Calculated properties

- 3C-SiC (F-43m), -1.6% uniaxial strain along [110]: GFN1-xTB (tight binding) calculated E$_{g}$^dir 3.749 eV [observed: unstrained SiC (cubic, F-43m): smallest direct gap = 6.0 eV (300 K)]
- antifluorite Rb$_{2}$Te (Fm$\bar{3}$m, #225), -3% strain applied along the [001] axis: DFT-PBE calculated E$_{g}$^dir 2.114 eV
- trigonal GaAl$_{2}$NP$_{2}$ (P3m1, #156), ε$_{biax}$ = -0.75% in the (0001) plane: optB88-vdW calculated E$_{g}$^dir 0.175 eV
- rock-salt SrTe (Fm-3m): DFT-PBE calculated E$_{g}$^dir 2.413 eV [observed: smallest direct gap = 3.6 eV (optical spectroscopy)]